Simulation summary

crystal; space group; method; E_f [eV/atom]; lab value
Cs2LiVS4; Fddd; r²SCAN+rVV10; -1.40; -
FeIr3Zn2; Cmmm; r2SCAN; -0.22; -
GaBrCl; C2/m; r²SCAN+rVV10; -1.04; -
Na4Cr3UO14; P-1; r2SCAN; -2.25; -
In3Sn; C2/m; r2SCAN; 0.06; -
Ba4PdTaO8; Cmmm; r2SCAN; -2.70; -
CaSe2; Pa-3; r²SCAN+rVV10; -1.46; -
Ni5Zn2Ge; I4/mmm; r2SCAN; -0.21; -
Cr4Al13Si4; F-43m; r2SCAN; -0.12; -
Ag3PtCl2F6; C2/m; r2SCAN; -1.24; -
SrY3Al8; R3m; r2SCAN; -0.48; -
Sc3Mn2PtGe3; Amm2; r2SCAN; -0.85; -
Fe3GeC; Cmcm; r2SCAN; 0.14; -
BaCdSb2; I4/mmm; r²SCAN+rVV10; -0.76; -
La2TaON3; Immm; r2SCAN; -2.02; -
C8H14CdCl2N6O2; P-1; r²SCAN+rVV10; -0.39; -
Y2GeO4(CO3); P-1; r2SCAN; -2.77; -
gypsum (CaSO4·2H2O); -; r²SCAN+rVV10; -1.75; formation enthalpy -1.747 eV per atom (at 298 K)
Am4Pd3Au; Pmm2; r2SCAN; -0.69; -
Cs2Hg2PtBr8; C2/m; r²SCAN+rVV10; -0.99; -
Sr2MnTe3; Pnma; r²SCAN+rVV10; -1.51; -
Cu5ZnGaAl2; Cmc2_1; r2SCAN; -0.08; -
KGaSi; P-6m2; r2SCAN; -0.19; -
Mn3Cu4Ge2; P-62m; r2SCAN; -0.06; -
La2Ni3Zn5; P-4m2; r2SCAN; -0.28; -
Rh7Sb; Fm-3m; r2SCAN; -0.12; -
Ta2Ga5; P4/mbm; r2SCAN; -0.22; -
Rb3La2PmSe6; C2/m; r²SCAN+rVV10; -2.07; -
CsTl2TaO4; Imm2; r2SCAN; -1.99; -
Ba5Bi2OS; P4/mmm; r²SCAN+rVV10; -1.82; -
Ba2RhPt; R3m; r²SCAN+rVV10; -0.51; -
Te2Se; Pnnm; r²SCAN+rVV10; 0.09; -